1. ordered BeTe0.25S0.75 [P-43m, #215]: DFT (PBEsol) lattice thermal conductivity at 300 K, averaged over x, y and z 47.76 W/m-K, isotopically pure lattice thermal conductivity κ_pure at 300 K, averaged over x, y and z 54.79 W/m-K
2. Hf3ZrN4 [Pm-3m], on the lattice of Hf3TiN4: DFT (PBEsol) electronic density of states near the Fermi level (within about 0.2 eV) 0.294 states/eV per atom
3. YVO4 [I41/amd]: DFT (PBEsol) second-order elastic constant C33 317.3 GPa, second-order elastic constant C44 45.84 GPa, Poisson's ratio from the Hill-averaged bulk and shear moduli 0.337, v_L (polycrystal) 6.921 km s⁻¹, aggregate shear-wave velocity V_S 3.434 km s⁻¹, Θ_D (elastic) 486.1 K; vs measured: C33 = 313.7 GPa (zircon, 300 K, ultrasonic), C44 = 48.2 GPa (zircon, 300 K, ultrasonic); YVO4 (I41/amd): Poisson's ratio = 0.33 (single crystal, Nd-doped)
4. AlGaP2 [P-4m2]: DFT (PBEsol) (remark: without LO-TO splitting) ω_max(Γ) 434 1/cm
5. AlB2-type niobium diboride, +2% biaxial strain in (11-20), no Poisson relaxation: r2SCAN meta-GGA electronic density of states near the Fermi level (within about 0.2 eV) 0.357 states/eV per atom, average Fermi velocity 8.029 10⁵ m/s, intraband plasma frequency ω_p (isotropic average) 8.385 eV, ρ_0λ averaged over transport directions 6.197 10⁻¹⁶ Ω m², strain energy E_s 15.70 meV per atom, mean biaxial stress (tension positive) 13.02 GPa
6. hcp zinc metal: r2SCAN meta-GGA electronic density of states near the Fermi level (within about 0.2 eV) 0.185 states/eV per atom, average Fermi velocity 14.51 10⁵ m/s, intraband plasma frequency ω_p (isotropic average) 9.163 eV, Drude plasma frequency for light polarized in the basal plane 8.089 eV, unscreened plasma frequency along c 11.00 eV, ρ_0λ averaged over transport directions 9.625 10⁻¹⁶ Ω m²; vs measured: plasma energy = 10 eV, plasma energy = 10.01 eV
7. KTaO3 [Pm-3m], +1.2% biaxial strain in the (001) plane: PBE0@PBE calculated E_g (direct) 5.140 eV; vs measured: unstrained KTaO3 (Pm-3m): smallest direct gap = 4.15 eV (295 K, spectroscopic ellipsometry)
8. sodium hydride [Fm-3m, #225]: DFT (PBE) K_0 23 GPa; vs measured: bulk modulus = 19 GPa (NaCl)
9. LuLi [Pm-3m, #221], at the lattice parameters of LuAu: DFT (PBEsol) second-order elastic constant C44 37.13 GPa, intraband plasma frequency ω_p (isotropic average) 3.997 eV, ρ_0λ averaged over transport directions 11.58 10⁻¹⁶ Ω m², Poisson's ratio from the Hill-averaged bulk and shear moduli 0.271, v_L (polycrystal) 3.337 km s⁻¹
10. indium monoiodide [Cmcm, #63], 2 GPa: GLLB-SC electron band mass 0.19 m_0
11. NaCl-type caesium fluoride, 3 GPa: HSE06@PBE calculated E_g (direct) 7.500 eV
12. CdO [Fm-3m], at 6 GPa: DFT (PBE) atomic volume 13 Å³ per atom; vs measured: CdO (Fm-3m) at ambient pressure: volume = 12.94 Å³/atom (diffraction)
13. ordered Ta0.5Nb0.5Mo [P2/m, #10]: r2SCAN meta-GGA electronic density of states near the Fermi level (within about 0.2 eV) 0.654 states/eV per atom, average Fermi velocity 6.132 10⁵ m/s, intraband plasma frequency ω_p (isotropic average) 7.624 eV, ρ_0λ averaged over transport directions 7.031 10⁻¹⁶ Ω m²
14. Mg4Ag3PdSb4 [P-43m, #215]: PET-OMAD-S (machine-learned potential) K_0 66 GPa
15. 2H-carborundum, -2.25% biaxial strain in (10-10), no Poisson relaxation: PET-OMat-S+D3(BJ) (machine-learned potential) (remark: without LO-TO splitting) ω_max(Γ) 883 1/cm; vs measured: unstrained SiC (3-layer polytype, F-43m): highest zone-centre phonon = 795 cm⁻¹ (Raman)
16. gamma-lithium metaborate, +0.75% (001) biaxial strain: PW91 atomic volume 7 Å³ per atom; vs measured: unstrained LiBO2 (P21/c): volume = 9.26 Å³/atom (diffraction)